First-principles data

When RhCoCuNi (space group C2, no. 5) is calculated with GGA-PBE, the crystal density is 9.699 g/cm³, the mean nearest-neighbour distance is 2.503 Å, the lattice parameter a is 8.440 Å, the unit-cell parameter b is 8.982 Å, the lattice parameter c is 6.614 Å and the ∠(a, c) of the conventional cell is 129.1 degrees.

When Al4P2AsSb (space group Pmm2, no. 25) is calculated with r²SCAN (remark: without LO-TO splitting), the top zone-centre optical mode is 404 cm⁻¹.

When InBN2 (space group R3m) is calculated with GGA-PBE, the lowest optical phonon frequency at Γ (imaginary shown as negative) is -50.44 cm⁻¹.

We ran GGA-PBEsol on cubic SrZrO3 (space group Pm-3m, no. 221) (remark: doubtful) and found that its harmonic average of the effective mass of holes over crystal directions is 1.237 m_e.

We ran MS2 on an isolated sheet of InGaSSe (+1% biaxial strain in its plane) and found that its calculated electronic band gap is 1.71 eV.

We ran GGA-PBEsol on ZrMo3N4 (space group Cmmm, no. 65) (on the lattice of ZrTi3N4) and found that its density of states within about 0.2 eV of the Fermi energy is 0.625 states/eV per atom.

When InS (space group Pnnm) (+3% shear strain between [100] and [001]) is calculated with r²SCAN, the strain energy is 1.386 meV/atom and the τ is 0.571 GPa.

We ran PET-OMAD-S (machine-learned potential) on Ti2W5 (space group Fmmm, no. 69) and found that its ΔE_f is -0.02 eV per atom.

We ran r²SCAN on Mg3Sb2As2P2 (space group Cmm2, no. 35) (+1% uniaxial strain along [010]) and found that its volume is 26.8 Å³ per atom.

We ran GGA-PBEsol on Pb2TiSnO6 (space group P4mm) (+1% biaxial strain in the (001) plane) and found that its strain perpendicular to the (001) plane is -1.229 %.

When B2 CoAl (space group Pm-3m) is calculated with rSCAN, the density of states within about 0.2 eV of the Fermi energy is 0.383 states/eV per atom, the average Fermi velocity is 3.458 10⁵ m/s, the spin polarization around the Fermi energy is 56.31 % and the maximum local spin moment is 0.150 μB.

When ZrSi2O6 (space group C222, no. 21) (on the lattice of TiSi2O6) is calculated with GGA-PBEsol, the mean nearest-neighbour distance is 1.635 Å and the average distance from the Zr site to its 4 nearest neighbors is 1.924 Å.

We ran PBE0 on ZnCd2S2Se (space group P3m1) and found that its calculated electronic band gap is 2.93 eV.

We ran PBE+D3(BJ) on AsAl2B3N6 (space group Amm2, no. 38) and found that its volume is 11.0 Å³ per atom.

When IrCoNi2Si4 (space group Pm) (+2.4% biaxial strain in the (001) plane, other dimensions held) is calculated with GGA-PBEsol, the density of states within about 0.2 eV of the Fermi energy is 0.364 states/eV per atom, the strain energy is 19.24 meV/atom and the average in-plane normal stress (+ tensile, − compressive) is 9.979 GPa.

We ran GGA-PBEsol on YCu4Al8 (space group I4/mmm, no. 139) and found that its density of states within about 0.4 eV of the Fermi energy is 0.276 states/eV per atom.

We ran PET-OMAD-S (machine-learned potential) on K4ZnBiAs (space group R3m, no. 160) (+1% biaxial strain in the (10-10) plane) (remark: without LO-TO splitting) and found that its top zone-centre optical mode is 298 cm⁻¹.

We ran rVV10 on YPbPI2 (space group P-6m2, no. 187) and found that its ΔE_f is -0.71 eV per atom.

We ran PET-OMat-S (machine-learned potential) on Cd4ZnSe5 (space group I-4m2, no. 119) (+1.6% uniaxial strain along [001]) and found that its volume is 28.7 Å³ per atom.

We ran PBE+D4 on In4Se3S (space group P3m1, no. 156) and found that its effective mass of electrons is 0.08 m_e.

We ran GGA-PBE on ZrV3Si4 (space group Pm) and found that its average distance from the V site to its 7 nearest neighbors is 2.571 Å.

When Li3InAs2Mo2O14 (space group P-1, no. 2) is calculated with r²SCAN, the ΔE_f is -1.97 eV per atom.

We ran GGA-PBEsol on rhombohedral Ni3Se2 (-0.5% biaxial strain in the (0001) plane) and found that its lattice parameter a is 5.912 Å, its lattice parameter c is 7.149 Å, its crystal density is 7.689 g/cm³, its mean nearest-neighbour distance is 2.328 Å, its min. Se–1NN distance is 2.328 Å and its maximum first-shell Se–neighbour separation r_max is 2.366 Å. In experiments on unstrained Ni3Se2 (R32), a = 6.029, c = 7.249 Å (diffraction). In experiments on unstrained Ni3Se2 (rhombohedral, R32), the density is 7.2 g/cm³ (pycnometer).

When Al2InN3 (space group Immm, no. 71) (on the lattice of Sc2InN3) is calculated with GGA-PBE (remark: without LO-TO splitting), the top zone-centre optical mode is 492 cm⁻¹.